r2SCANh predicts that orthorhombic MgCd$_2$SSe$_2$ (space group Cmc2$_1$) has a calculated electronic band gap of 2.60 eV.
hybrid DFT (HSE06) gives monoclinic ordered Rb$_{0.5}$Na$_{0.5}$Cu$_2$Cl$_2$I (space group Pm) a calculated electronic band gap of 3.37 eV.
OFR2 gives monoclinic ZrPdGe$_4$ (space group P2/m) a calculated electronic band gap of 0.00 eV.
HSE06+D3 predicts that orthorhombic V$_2$S$_5$ (vanadium(V) sulfide) (space group Pmmn) has a calculated electronic band gap of 1.34 eV.
DFT (r2SCAN) gives tetragonal Ta$_2$VPd$_{12}$ (space group I4/m) a calculated electronic band gap of 0.00 eV.
vdW-DF3-opt2 predicts that trigonal W$_2$AgTe$_4$ (space group P3m1) has a calculated electronic band gap of 0.00 eV.
GW (G0W0 from PBE) predicts that wurtzite AlAs (space group P63mc) (+2% uniaxial strain along [0001], other dimensions held) has a calculated electronic band gap of 2.18 eV. Experimentally, unstrained AlAs (F-43m) has a band gap of 2.16 eV (approximate).
hybrid DFT (HSE06) predicts that orthorhombic LaLu$_2$TaO$_7$ (space group Cmcm) (under biaxial strain of +1.5% in the (001) plane, other dimensions fixed) has a calculated electronic band gap of 5.10 eV.
rev-vdW-DF2 predicts that TiSnPtTe6 (space group Cm) (-3.6% biaxial strain in the (010) plane) has a calculated electronic band gap of 0.00 eV.
HSE06+D3 gives trigonal ordered Ti$_{0.25}$Zr$_{0.75}$S$_{0.25}$Se$_{1.75}$ (space group P3m1) ((0001) in-plane biaxial strain of +1.2%) a calculated electronic band gap of 0.85 eV.
DFT-PBEsol predicts that trigonal Co$_5$RhPt$_2$ (space group P3m1) has a calculated electronic band gap of 0.00 eV.
hybrid DFT (HSE06) gives rhombohedral In$_6$WO$_{12}$ (space group R$\bar{3}$) (under biaxial strain of +2.4% in the (10$\bar{1}$0) plane, other dimensions fixed) a calculated electronic band gap of 3.18 eV.
HSE06+SOC predicts that MnH2 (space group I4/mmm) (remark: not the ground state) has a calculated electronic band gap of 0.00 eV.
vdW-DF-C09 predicts that triclinic C$_{10}$H$_{22}$MnN$_4$O$_{16}$P$_4$ (space group P$\bar{1}$) has a calculated electronic band gap of 2.27 eV.
GW (G0W0 from HSE06) gives Ba2TeSe (space group P4/mmm) a calculated electronic band gap of 2.18 eV.
PBEsol+SOC gives orthorhombic Fe$_4$Co$_4$PtNi (space group Amm2) a calculated electronic band gap of 0.00 eV.
PBE0 gives TlSbTe2 (space group R3m) a calculated electronic band gap of 1.16 eV.
AM05 gives orthorhombic ordered Y$_2$PTe$_{0.25}$Se$_{0.75}$ (space group Imm2) a calculated electronic band gap of 0.00 eV.
hybrid DFT (HSE06) gives rhombohedral AgMnS$_2$ (space group R3m) (in the AgMnSe$_2$ lattice) a calculated electronic band gap of 0.00 eV.
DFT-PBEsol predicts that CaIrO3-type iron sesquioxide ((010) in-plane biaxial strain of -2.4%) has a calculated electronic band gap of 0.00 eV. In the lab, unstrained Fe2O3 (hematite (alpha), R-3c) shows a band gap of 2.03 eV (powder, UV-vis diffuse reflectance).
r2SCAN+rVV10 gives rhombohedral Pb$_3$Cd$_2$S$_5$ (space group R3m) (in the Pb$_3$Zn$_2$S$_5$ lattice) a calculated electronic band gap of 1.28 eV.
r2SCAN+D3(BJ) gives carbon dioxide-III (at a pressure of 6 GPa) (remark: doubtful: two programs disagree under rVV10) a calculated electronic band gap of 7.05 eV.
DFT-PBEsol gives orthorhombic ordered In$_{0.5}$Ga$_{0.5}$S$_{0.5}$Se$_{0.5}$ (space group Pmn2$_1$) ((001) in-plane biaxial strain of -2%) (remark: doubtful: it relaxed to a cell whose proportions differ from the given one's by over 8%) a calculated electronic band gap of 0.62 eV.
DD-RSH-CAM predicts that PbInAsSe (space group R3m) has a calculated electronic band gap of 0.84 eV.